DFT results

With DFT-PBE, we obtain for Sn2Ni2Cu3Ag (Amm2, No. 38) (-3% equibiaxial strain in (010)) a calculated energy band gap of 0.00 eV.

With HSE06@PBE, we obtain for aluminum oxide (R3m, No. 160) (+0.75% [11-20] uniaxial strain) a calculated energy band gap of 5.73 eV. Experimentally, unstrained Al2O3 (α, R-3c) has a band gap of 8.8 eV (300 K).

Calculations on Ni2OSBr2 (Pmm2, No. 25) (under 3 GPa pressure) with rev-vdW-DF2 yield a calculated energy band gap of 0.00 eV.

Calculations on SnSi5C6 (P3m1, No. 156) with GLLB-SC yield a calculated energy band gap of 1.64 eV.

Calculations on TiNbN2 (P4/mmm, No. 123) (+2% equibiaxial strain in (100)) with MS2 yield a calculated energy band gap of 0.00 eV.

With DFT-PBEsol, we obtain for FeTaO4 (F222) (+1.6% uniaxial strain along [100], other dimensions held) a calculated energy band gap of 1.01 eV.

Calculations on CdSbSnBr (Pmmn) (-1.5% uniaxial strain along [010]) with DFT-PBEsol yield a calculated energy band gap of 0.00 eV.

With DFT (LDA), we obtain for tungsten disulphide (P6_3/mmc, No. 194) a calculated energy band gap of 0.80 eV. In experiments on it, the band gap is 1.3 eV (approximate).

Calculations on AgLi2 (R3m, No. 160) with rev-vdW-DF2 yield a calculated energy band gap of 0.00 eV.

With DFT-PBEsol, we obtain for CuTa (P4/nmm, No. 129) a calculated energy band gap of 0.00 eV.

With PBE+D3(BJ), we obtain for HfPtSe2Te2 (Pm) (-4.5% biaxial strain in the (100) plane, other dimensions held) a calculated energy band gap of 0.00 eV.

With DFT-PBE, we obtain for NbRu2IrO8 (Imm2) (at 10 GPa) a calculated energy band gap of 0.00 eV.

Calculations on In2AlScO6 (R3, No. 146) with DFT-PBE yield a calculated energy band gap of 2.66 eV.

With r2SCAN+rVV10, we obtain for Pt4ZrY (F-43m, No. 216) (under 15 GPa pressure) a calculated energy band gap of 0.00 eV.

Calculations on BiSbSeTe2 (R3m, No. 160) with HSE06@PBE (remark: doubtful: the gap is so narrow that the bands may be crossed or inverted) yield a calculated energy band gap of 0.02 eV.

With DFT-HSE06, we obtain for AlInSc2O6 (R3, No. 146) (-1% equibiaxial strain in (0001)) a calculated energy band gap of 5.76 eV.

With AM05, we obtain for Pd2Pt2Ru3Mn (Pmmm, No. 47) (in the MnFe3Pt2Pd2 lattice) a calculated energy band gap of 0.00 eV.

Calculations on Ti3HfLa4O14 (R-3m, No. 166) with DFT-r2SCAN yield a calculated energy band gap of 3.50 eV.

With DFT-PBEsol, we obtain for Sn2Si6C7Ge (P3m1, No. 156) a calculated energy band gap of 0.00 eV.

Calculations on V2YRbO6 (P4/mmm, No. 123) with DFT-PBEsol yield a calculated energy band gap of 0.00 eV.

With DFT-PBEsol, we obtain for Ta2WMo2 (Fmmm) a calculated energy band gap of 0.00 eV.

With DFT-PBE, we obtain for Ta2TiSi6 (C222, No. 21) (-2% [010] uniaxial strain) a calculated energy band gap of 0.00 eV.

Calculations on Sn2GeSe6 (P-31m, No. 162) (+1.2% equibiaxial strain in (0001)) with r2SCAN0 yield a calculated energy band gap of 1.93 eV.

Calculations on delafossite cuprous aluminate (R-3m, No. 166) with GW (G₀W₀@PBE) yield a calculated energy band gap of 2.98 eV.

With r2SCAN+rVV10, we obtain for Pb2Si4CGe5 (P3m1, No. 156) (under 6 GPa pressure) a calculated energy band gap of 0.00 eV.

Calculations on AlB5N6 (P-62m, No. 189) with PBE+D3(BJ) yield a calculated energy band gap of 3.78 eV.

Calculations on Ti2Pt2GeSi (R3m) (-1% biaxial strain in the (11-20) plane) with optB88-vdW yield a calculated energy band gap of 0.95 eV.

Calculations on BAl3N4 (P-43m) with DFT-HSE06 yield a calculated energy band gap of 4.65 eV.

Calculations on CuAu-ordered GaP0.5As0.5 (P-4m2, No. 115) with DFT-PBE yield a calculated energy band gap of 0.80 eV. When GaP0.5As0.5 (alloy, F-43m) is measured, the band gap is 2.0 eV (300 K).

Calculations on SnSi4 (Cm) (+1.2% biaxial strain in the (001) plane) with HSEsol yield a calculated energy band gap of 0.63 eV.

With HSE06@PBE, we obtain for ordered Ga1.5Al0.5O3 (Cm, No. 8) (+1% [001] uniaxial strain) a calculated energy band gap of 4.44 eV. In experiments on Ga1.5Al0.5O3 (alloy, monoclinic beta, C2/m), the band gap is 5.15 eV (film, XPS energy loss onset).

With DFT (LDA), we obtain for WSSe (R3m, No. 160) a calculated energy band gap of 0.78 eV. In experiments on WSSe (R3m), the optical gap is 1.77 eV (film, 1 layer, 295 K, micro-photoluminescence peak).